First-principles data

Calculations on K2CoI3F (space group Cm, no. 8) with r²SCAN+U yield a density of 3.11 g cm⁻³ and a decomposition energy (negative if stable) of 57 meV atom⁻¹.
Calculations on LuW4N (space group I4/mmm) with r²SCAN yield a K0 of 271 GPa.
Calculations on NaBaFeH7 (space group P-42_1m, no. 113) (without spin polarization) with r²SCAN yield a calculated minimum direct band gap of 1.78 eV.
With r²SCAN+rVV10, we obtain for Rb2HgF4 (space group I4/mmm, no. 139) a heat of formation of -2.41 eV/atom.
Calculations on KNiFeF6 (space group Pmmm) with r²SCAN+U yield a maximum atomic magnetic moment μ_max of 4.06 μB, a saturation magnetization of 0.00 T and an energy gain of the FM state over the most stable alternative spin configuration of -105 meV per magnetic atom.
With HSE, we obtain for MoNCl3 (space group P-1, no. 2) a calculated band-gap energy of 2.69 eV.
Calculations on CaB6 (space group Pm-3m, no. 221) (without spin polarization) with r²SCAN yield a heat of formation of -0.48 eV/atom. In experiments on CaB6 (Pm-3m), the formation enthalpy is -0.177 eV/atom (298 K).
Calculations on Hg4SeF2 (space group Fmm2) with HSE yield a calculated minimum direct band gap of 1.77 eV.
Calculations on La2Y2N2S3 (space group C2/m, no. 12) (without spin polarization) with GGA-PBE yield a volume of 22.8 Å3/atom.
Calculations on Fe2AlB2 (space group P4/mbm, no. 127) with GGA-PBE yield a density of 5.97 g cm⁻³, a decomposition energy (negative if stable) of 27 meV atom⁻¹, a cohesive energy of the solid of 5.52 eV/atom and a density of states at the Fermi energy of 0.32 per eV per atom.
Calculations on Ge5B2O7Te6 (space group C2, no. 5) with GGA-PBE yield a volume of 39.0 Å3/atom.
Calculations on brannerite-type MgV2O6 (space group C2/m, no. 12) with r²SCAN yield a density of 3.65 g cm⁻³, a decomposition energy (negative if stable) of 13 meV atom⁻¹ and a cohesive energy of the solid of 5.78 eV/atom.
Calculations on KAgFe2Te4 (space group P2) with r²SCAN yield a maximum atomic magnetic moment μ_max of 3.42 μB, a saturation magnetization of 0.00 T and an energy gain of the FM state over the most stable alternative spin configuration of -303 meV per magnetic atom.
Calculations on Ta5WC4 (space group P6_3/mmc, no. 194) with r²SCAN yield a volume of 12.5 Å3/atom.
With r²SCAN, we obtain for Rb2Mn3S4 (space group Cm, no. 8) a maximum atomic magnetic moment μ_max of 4.01 μB, a saturation magnetization of 0.00 T and an energy gain of the FM state over the most stable alternative spin configuration of -291 meV per magnetic atom.
With HSE, we obtain for SrZnSi2N4 (space group P-62c) a calculated band-gap energy of 3.29 eV.
With r²SCAN+rVV10, we obtain for ordered RbI0.8Br0.2 (space group Amm2, no. 38) a density of 3.33 g cm⁻³, a decomposition energy (negative if stable) of 47 meV atom⁻¹ and a cohesive energy of the solid of 2.86 eV/atom.
With r²SCAN+U, we obtain for Sc2CrO5 (space group Imm2, no. 44) a calculated minimum direct band gap of 0.45 eV.
Calculations on α-NaAsF6 (compare: elements) with DFT-LDA yield a V_LDA of 12.29 Å3/atom and a LDA formation energy of -2.579 eV/atom.
Calculations on AlSiP (space group P3m1, no. 156) with r²SCAN yield a density of 2.32 g cm⁻³, a decomposition energy (negative if stable) of 58 meV atom⁻¹ and a cohesive energy of the solid of 4.32 eV/atom.
With r²SCAN, we obtain for TaFeB4 (space group Cmmm, no. 65) a density of 9.42 g cm⁻³, a decomposition energy (negative if stable) of 154 meV atom⁻¹, a cohesive energy of the solid of 6.57 eV/atom and a density of states at the Fermi energy of 0.29 per eV per atom.
Calculations on Mn2Co2Ga3 (space group I4/mmm, no. 139) with r²SCAN yield a net spin moment of 0.00 μB/atom.
With r²SCAN+rVV10, we obtain for PdBr2 (space group C2/m, no. 12) a volume of 26.7 Å3/atom. Experimentally, PdBr2 (C2/c) has a volume of 27.39 Å³/atom (diffraction).
With r²SCAN, we obtain for Fe7RhH (space group Cm, no. 8) a net spin moment of 2.19 μB/atom.
With r²SCAN, we obtain for Li3BiCuO5 (space group P-1, no. 2) a maximum atomic magnetic moment μ_max of 0.66 μB, a saturation magnetization of 0.00 T and an energy gain of the FM state over the most stable alternative spin configuration of -3 meV per magnetic atom.
Calculations on Be2P3O6F7 (space group R32, no. 155) with r²SCAN yield a volume of 19.1 Å3/atom.
Calculations on Li3Co5O10 (space group C2/m, no. 12) with r²SCAN+U yield a density of 4.86 g cm⁻³ and a decomposition energy (negative if stable) of 38 meV atom⁻¹.
With r²SCAN+D4, we obtain for PtTeCl (space group P-1, no. 2) (without spin polarization) a density of 7.84 g cm⁻³.
With r²SCAN+rVV10, we obtain for ordered PdSe1.5S0.5 (space group P2_1, no. 4) a heat of formation of -0.31 eV/atom.
Calculations on K3VF5 (space group P6_3/mcm, no. 193) with r²SCAN+U yield a heat of formation of -2.93 eV/atom.
Calculations on RbCuF4 (space group I4/mcm, no. 140) with GGA-PBE yield a volume of 18.9 Å3/atom.
Calculations on Cs3Li2Hf2Cl13 (space group C2, no. 5) with r²SCAN+rVV10 yield a volume of 27.8 Å3/atom.